First-principles data

Compound  Space group  Case  measured  Theory  Result
KPrPdO3  C2/m  (001) surface  -  DFT (r2SCAN)  surface energy 0.45 J/m²
Ta$_{4}$Ga$_{2}$C (tantalum gallium carbide)  Pbam  (061)-oriented surface  -  DFT (r2SCAN)  surface energy 2.65 J/m²
La3BiO6  R-3  -  -  DFT (r2SCAN)  density 6.61 g/cm³; energy above competing phases 54 meV/atom; cohesive energy 6.16 eV/atom
Ba$_{6}$La$_{2}$Fe$_{4}$O$_{15}$ (barium lanthanum iron oxide)  Cc  Li interstitial ($\mathrm{Li_{i}}$)  -  r2SCAN+U  binding energy of one added Li atom 0.16 eV; voltage for one added Li atom 0.16 V; volume that one added Li atom takes up 11.3 Å³; change of the cell's net moment with one Li atom added 1 μB
Ba$_{7}$CaTi$_{20}$O$_{36}$ (barium calcium titanium oxide)  P1  -  -  r2SCAN+U  magnetic moment 0.06 μB per atom
NaAsS2  R-3  -  -  r2SCAN+rVV10  magnetic moment 0.00 μB per atom
intermetallic SrAg$_{2}$Au$_{4}$  I4/mmm  (211)-oriented surface  -  DFT (r2SCAN)  work function 4.02 eV
intermetallic Ti$_{5}$Hg$_{3}$  P4/mmm  (001)-oriented surface  -  DFT (r2SCAN)  surface energy 1.46 J/m²
tristrontium tungstate  R$\bar{3}$  -  -  DFT (r2SCAN)  magnetic moment 0.00 μB per atom
TaV$_{5}$C$_{3}$ (tantalum vanadium carbide)  C2/m  (001)-oriented surface  -  DFT (r2SCAN)  surface energy 2.82 J/m²
Sn$_{2}$Sb$_{2}$Te$_{4}$S  P$\bar{3}$m1  -  -  hybrid DFT (HSE06)  computed band gap 0.00 eV
wurtz-stannite Li$_{2}$CdGeO$_{4}$  -  -  -  r2SCAN+rVV10, averaged at 300 K  mean hole mass 2.62 mₑ
BaHgSe$_{2}$ (barium mercury selenide)  Pmc2$_{1}$  -  band gap 1.56 eV (optical diffuse reflectance spectroscopy)  G0W0 with spin-orbit coupling  computed band gap 1.79 eV
Ba$_{3}$PbTe$_{4}$ (barium lead telluride)  Pmmm  (102)-oriented surface  -  r2SCAN+rVV10  ionization energy 4.62 eV
Mg3Rh3Ga  Cmmm  (110) surface, another cut  -  DFT (r2SCAN)  surface energy 1.35 J/m²
intermetallic Ca$_{3}$LaPd$_{4}$  Amm2  -  -  DFT (r2SCAN)  magnetic moment 0.00 μB per atom
Rb$_{3}$SiO$_{3}$(NH$_{2}$)  P$\bar{1}$  -  -  DFT (r2SCAN)  hole self-trapping energy 0.784 eV; depth of the self-trapped hole's level 2.12 eV
Ga3GeAs4  I-42m  -  -  r2SCAN+rVV10  elongation of the equilibrium shape 1.07; flatness of the equilibrium shape 1; share of the equilibrium shape on its main form of face 39 %; mean surface energy of the equilibrium shape 0.57 J/m²; formation energy of a 5 nm particle -0.123 eV per atom; sphericity of the equilibrium shape 0.97
wolframite-type ferrous tungstate  -  (010)-oriented surface  -  r2SCAN+rVV10  semilocal electron affinity 4.08 eV; semilocal ionisation energy 4.44 eV
strontium magnesium tetrafluoride  Cmc2$_{1}$  -  -  r2SCAN+rVV10  computed band gap 7.74 eV
Zr$_{2}$Ni$_{21}$B$_{6}$ (zirconium nickel boride)  Fm$\bar{3}$m  (100)-oriented surface, non-spin-polarized  -  DFT (r2SCAN)  surface energy 2.71 J/m²
cerium tetraboride  P4/mbm  -  -  DFT (PBEsol)  computed band gap 0.00 eV
Ba$_{2}$PdO$_{3}$ (barium palladium oxide)  Immm  -  -  DFT (r2SCAN)  elongation of the equilibrium shape 1.06; flatness of the equilibrium shape 1.503; share of the equilibrium shape on its main form of face 44 %; mean surface energy of the equilibrium shape 0.72 J/m²; formation energy of a 5 nm particle -2.086 eV per atom; sphericity of the equilibrium shape 0.86
dilithium cuprate  C2/m  -  -  DFT (r2SCAN)  bulk modulus 99 GPa
intermetallic ScRhZn  Cmcm  -  -  DFT (r2SCAN)  bulk modulus 126 GPa
Cu$_{24}$Sn$_{3}$RuW$_{4}$S$_{32}$  I$\bar{4}$2m  -  -  DFT (r2SCAN)  magnetic moment 0.00 μB per atom
Mg$_{4}$Te$_{3}$Se  P$\bar{4}$3m  -  -  HSE06 with spin-orbit coupling where it matters, averaged at 300 K, over all directions  mean hole mass in HSE06 1.00 mₑ
intermetallic YPd$_{3}$Al$_{2}$  Imma  -  -  r2SCAN+rVV10  formation energy -0.91 eV per atom
Mg$_{2}$HfO$_{4}$ (magnesium hafnium oxide)  C2/m  -  -  hybrid DFT (HSE06)  computed band gap 5.49 eV
zincblende GeSi  F$\bar{4}$3m  (110)-oriented surface, sites: 1  -  RPA, on RPBE's structures  adsorption energy of H in the RPA -0.58 eV
ZnSnF6  R-3  -  -  r2SCAN+rVV10  density 4.89 g/cm³; energy above competing phases -73 meV/atom; cohesive energy 4.03 eV/atom
intermetallic Co$_{8}$Ir  I4/mmm  dilute Pb impurity  -  DFT (r2SCAN)  heat of solution of Pb 2.12 eV; heat of solution of Pb at saturation 2.12 eV; change of volume by one atom of Pb 5.5 Å³